Calculated properties

At the HSEsol, of the electrons alone, at long wavelengths level, Cd2ZnGaSi2As5S (P1) shows a birefringence of 0.070 and a refr. index of 3.050.

At the r²SCAN level, triclinic Al6Ba3Si2O16 (P1, No. 1) shows a cell volume per atom of 15 Å^3/atom.

Measurements on Fe2SiO4 (olivine, Pnma) find an ordered moment of 4.27 μB (for Fe, 40 K, neutron powder diffraction). According to r²SCAN+U, gamma-Fe2SiO4 (Fd-3m, No. 227) has a max. atomic moment of 3.50 μ_B, a volume magnetization μ_0M of 0.00 T and a lowest energy among non-FM spin configurations, referenced to FM of -6 meV per magnetic atom.

At the r²SCAN+U+rVV10 level, a (1 1 0) slab of monoclinic CuCO2BF4 (C2, No. 5) shows a γ_surf of 0.1 J/m^2.